First-principles data

crystal  symmetry  system  functional  net magnetization [Bohr magnetons per atom]  expt.
Mn3Zn11  Immm  -1% biaxial strain in the (001) plane  DFT-PBEsol  0.57  -
MnAl6Pb2  P-62m  -  WC  0.06  -
EuCuSH  P4/nmm  -  DFT-PBEsol  1.75  -
USbTe  P4/nmm  -  DFT-PBEsol  0.83  saturation moment per atom 0.6433 μB (2 K, vibrating-sample magnetometry)
Cs1 Mn1 O4 Rb2  I-4, tetragonal  -  DFT-PBEsol  0.25  -
F6 Mo1 Sr1  Fm-3m, cubic  -  DFT-PBEsol  0.25  -
Ag2 Co1 Sc3  P4/mmm, tetragonal  -  LAK  0.07  -
CaFeBi2O6  R3  -  LAK  0.20  -